First-principles data

(11-20)-oriented Ge2 Si1 Sn3 surface (P3m1), d_slab = 6.4 Å, hydrogen termination; DFT (PBEsol); ionization potential: 4.7 eV
NaSbO2 (C2/c); DFT (PBE); speed of sound (shear waves, polycrystal): 1.968 km/s; Debye temperature (elastic): 257.3 K
(11-20)-oriented Mg1 Pb1 Se1 Te1 surface (R3m), 4.3 Å thick film; DFT (PBE); surface formation energy: 0.2 J/m²
ScInN2 (Pmmn); DFT (PBEsol); static dielectric constant: 42
(11-20)-oriented ordered In0.6Ga0.4As0.6Sb0.4 surface (R3m), 6.6 Å thick film; SCAN; electron affinity χ: 4.5 eV
(11-20)-oriented ordered ZnSe0.5Te0.5 surface (P3m1), 10.3 Å thick film; SCAN; electron affinity χ: 3.5 eV
La-Y-Al compound LaYAl6 (P-6m2), neutral Al vacancy (site 1 of 2), 48-atom cell, μ_i = μ_i(pure element); PET-OMAD-S (machine-learned potential); formation energy E_f: 1.1 eV
zinc-blende BP, substitutional Se impurity at the P site, substitution level 1/27; DFT (PBEsol); lattice constant a: 4.530 Å; ⟨d⟩ from the doped site to its 4 NNs: 2.065 Å; change in cell volume per atom: 0.620 %
Al3GaP4 (P-43m); CHGNet 0.3.0 (machine-learned potential); mean atomic volume: 21 A^3/atom
(110)-oriented rock-salt ZnO surface (Fm-3m), 6.1 Å thick film; DFT (PBEsol) (remark: doubtful: it includes the strain energy of another functional's geometry); surface formation energy: 1.5 J/m²
niobium gallium carbide Nb2GaC (P63/mmc); DFT (PBE) (remark: doubtful: it includes the strain energy of another functional's geometry); formation energy per atom: -0.6 eV per atom
tungsten sulfide WS2 (P63/mmc), two-dimensional (2D) nanosheet, 1 ML; DFT (LDA); ionization potential: 5.9 eV; vs expt.: WS2 (R3m): ionisation energy 5.74 eV (film, 1 layer)
Al5 As2 In1 P4 (P1); GFN1-xTB (tight binding); mean atomic volume: 22 A^3/atom
TiO2 (Pnma), (001) surface, 9.1 Å film; DFT (PBE); average nearest-neighbor distance: 1.862 Å; height difference between the highest and lowest nuclei in the film: 7.749 Å; minimum atomic pair distance r_min: 1.808 Å
Pt-In compound PtIn2 (Fm-3m), (111) face, 18.7 Å thick film; SevenNet-0 (machine-learned potential); surface formation energy: 0.5 J/m²
Fe-Ru-Pb compound Fe2RuPb (Fm-3m), (110) face, 4.3 Å thick film; DFT (PBEsol); work function: 4.4 eV